{"formula": "La2ScAl3O9", "sg": "Cmmm", "case": "on the lattice of La2YAl3O9", "xc": "r2SCAN meta-GGA", "mean nearest-neighbour (NN) spacing [angstrom]": 2.013, "average Sc-site bond length (12 nearest neighbors) [angstrom]": 2.608}
{"formula": "GePtZr", "sg": "F-43m, cubic", "xc": "DFT (PBE)", "remark": "doubtful", "volume [Å³/atom]": 19.9, "experimental value": "GePtZr (Pnma): volume 16.91 Å³/atom (295 K, diffraction)"}